Hg2SSe (Cm)
functional: PBEsol
mean atomic volume: 27 Å³/atom

AgTe3 (Im-3m)
functional: PBE
mean atomic volume: 29 Å³/atom
experiment: AgTe3 (R3m): volume = 28.44 Å³/atom (diffraction)

Sn₂CSe₆ (C222), at 6 GPa
functional: PBEsol
cell parameter a: 5.588 Å
b: 12.65 Å
cell length c: 7.089 Å
mass density: 4.792 g cm⁻³
mean nearest-neighbour distance: 2.198 Å
smallest first-neighbour distance of selenium: 1.940 Å

indium scandium nitride (In₅ScN₆) (P31m)
functional: SCAN
directional harmonic mean hole mass ⟨1/m_h*⟩⁻¹: 0.410 m0

zinc metasilicate (R32)
functional: vdW-DF-cx
remark: doubtful: it includes the strain energy of another functional's geometry
formation enthalpy: -2.2 eV atom⁻¹
experiment: ZnSiO3 (orthorhombic, Pbca): formation enthalpy = -1232 kJ/mol, or -2.554 eV/atom

Ga3N2P (P63mc)
functional: AM05
DOS within ~0.4 eV of E_F: 0.064 states/eV per atom

V₆CoNi intermetallic (Pm3̄)
functional: r2SCAN
DOS within ~0.2 eV of E_F: 0.995 states/eV per atom

Cd₅S₂SeTe₂ (R3m), +1% biaxial strain in the (0001) plane
functional: Stillinger-Weber (force field)
mean atomic volume: 29 Å³/atom

Hg₂AsI (P3m1)
functional: PET-MAD-S 1.6 (machine-learned potential)
lowest Γ-point phonon frequency excluding acoustic modes (imaginary reported as negative): 16.15 cm^-1

CdI2-type hafnium(IV) sulfide
functional: LDA
theoretical band-gap energy: 0.7 eV
experiment: band gap = 1.96 eV (1T octahedral layered)

NiAs-type nickel sulphide, +3.6% shear strain between [11-20] and [1-100]
functional: r2SCAN
theoretical band-gap energy: 0.0 eV
experiment: unstrained NiS (hexagonal NiAs-type, low-temperature phase, P63/mmc): band gap = 0.15 eV (single crystal, optical reflectivity)

barium tin titanium oxide (Ba₂SnTiO₆) (P4/mmm), +1.5% biaxial strain in the (110) plane
functional: PBEsol
cell parameter a: 5.748 Å
cell length c: 4.134 Å
mass density: 6.534 g cm⁻³
mean nearest-neighbour distance: 2.180 Å
smallest first-neighbour distance of tin: 2.064 Å
longest Sn–X distance (X = first-shell neighbor): 2.113 Å

Li₂BiSbO₆ (R3), -0.8% biaxial strain in the (0001) plane
functional: PBEsol
out-of-plane strain normal to (0001): 0.308 %

Au3Zn (Pm-3m)
functional: optB88-vdW
DOS within ~0.2 eV of E_F: 0.312 states/eV per atom
mean Fermi speed: 10.57 10⁵ m/s
isotropic shear modulus μ (Hill approximation): 21.17 GPa
VRH-averaged elastic modulus E: 60.43 GPa
elastic modulus C11: 149.8 GPa
elastic modulus C12: 131.8 GPa

PbZrCO (P3m1), on the lattice of PbGeCO
functional: rev-vdW-DF2
mean nearest-neighbour distance: 2.123 Å
average of the 4 shortest interatomic distances from the Zr site: 2.079 Å

L12 Ni₃Pt (Pm3̄m)
functional: PBE
net magnetization: 0.6 Bohr magnetons per atom
experiment: saturation moment per atom = 0.415 μB (Cu3Au type, 0 K, ordered state)

MnFe₂Ni₂ intermetallic (P4/mmm), -2.25% uniaxial strain along [001]
functional: MEAM (force field)
strain energy: 3.158 meV/atom
uniaxial tensile stress (negative in compression): -3.747 GPa

copper scandium gallium oxide (Cu₂ScGaO₄) (P3̄m1)
functional: PBE
lowest Γ-point phonon frequency excluding acoustic modes (imaginary reported as negative): 50.12 cm^-1
direction-averaged optical dielectric constant: 5.904
direction-averaged n(0): 2.430

Zn2BNbAs4 (I-4)
functional: PET-MAD-S 1.6 (machine-learned potential)
B_0: 76 GPa

Pb2HfTiO6 (Fm-3m)
functional: r2SCAN
remark: doubtful
average electron effective mass: 0.85 m0

Ga₄TeSe₂S (P3m1), P3m1 order with 0% unlike pairs
functional: LDA
remark: doubtful: it includes the strain energy of another functional's geometry
formation enthalpy: -0.5 eV atom⁻¹

Mn2GaB2 (Cmmm)
functional: SevenNet-l3i5 (machine-learned potential)
formation enthalpy: -0.4 eV atom⁻¹

RbFeTe2 (C2/c)
functional: WC
net magnetization: 0.0 Bohr magnetons per atom

Sn3S2Se4 (P-3m1), P-3m1 order with 33% unlike pairs
functional: TPSS
remark: doubtful: it includes the strain energy of another functional's geometry
formation enthalpy: -0.4 eV atom⁻¹